Task: estimate the r2SCAN result for BiTaO4 (space group Pnna).
Answer: theoretical Eg 3.54 eV
As measured, BiTaO4 (P-1) has a band gap of 2.77 eV (powder, UV-visible diffuse reflectance).

Q: What does r2SCAN give for Cu2B2Se3S (space group C2)?
A: The E_f is -0.25 eV/atom.